Relaxed structures from a DFT study of interstitial P in ZnSe (F-43m)

They can include metastable forms and reference structures, such as a clean host or a free molecule. Learned potentials proposed many of the starting structures, and made any amorphous part.

A periodic cell (PSe27Zn27, charge +2, atomic moments summing to 0.5 μB), relaxed in r2SCAN with forces of up to 0.12 eV/Å left:
55
Lattice="-8.4998 0 8.4998 0 8.4998 8.4998 -8.4998 8.4998 0" pbc="T T T"
Zn -2.667 2.762 0.169
Zn -5.739 5.585 0.511
Zn -2.662 0.111 2.617
Zn -5.647 2.724 2.944
Zn -2.856 5.67 2.896
Zn -5.692 8.534 2.879
Se -7.088 7.063 4.228
Se -9.884 9.937 4.192
Se -4.254 4.208 4.26
Zn -13.688 8.611 5.334
Zn -11.159 5.755 5.508
Zn -0.228 5.489 5.626
Zn -5.668 5.665 5.639
Zn -8.485 8.519 5.614
Zn -11.357 11.268 5.63
Zn -5.785 11.33 5.568
Zn -8.42 2.818 5.661
Zn -2.889 8.491 5.665
Se -9.886 7.093 7.046
Se -7.083 9.92 7.049
Se -7.061 4.238 7.062
Se -4.25 7.053 7.065
Se -12.718 9.86 7.099
Se -10.002 12.596 7.107
Se -7.563 15.159 7.611
Zn -8.454 5.696 8.438
Zn -5.663 8.495 8.428
Zn -5.66 2.838 8.454
Zn -2.862 5.627 8.463
Zn -11.297 8.458 8.492
Zn -8.533 11.243 8.502
Zn -8.617 0.23 8.607
Se -4.271 9.947 9.847
Se -9.869 15.526 9.84
Se -9.914 4.351 9.898
Se -7.062 7.093 9.87
Se -9.916 9.837 9.947
Se -15.556 9.96 9.922
Se -12.731 12.69 9.887
Se -12.734 7.117 9.992
Se -7.148 12.527 10.077
Zn -5.642 5.666 11.213
Zn -8.514 2.882 11.283
Zn -8.476 8.443 11.329
Zn -11.333 11.296 11.312
Zn -8.504 14.134 11.355
Se -12.481 15.561 12.41
Se -9.882 12.66 12.737
Se -15.623 12.816 12.682
Se -9.927 7.085 12.784
Se -7.042 9.754 12.829
Se -12.766 9.946 12.773
P -14.294 14.951 14.77
Se -13.013 13.096 15.412
Se -9.965 9.974 15.534
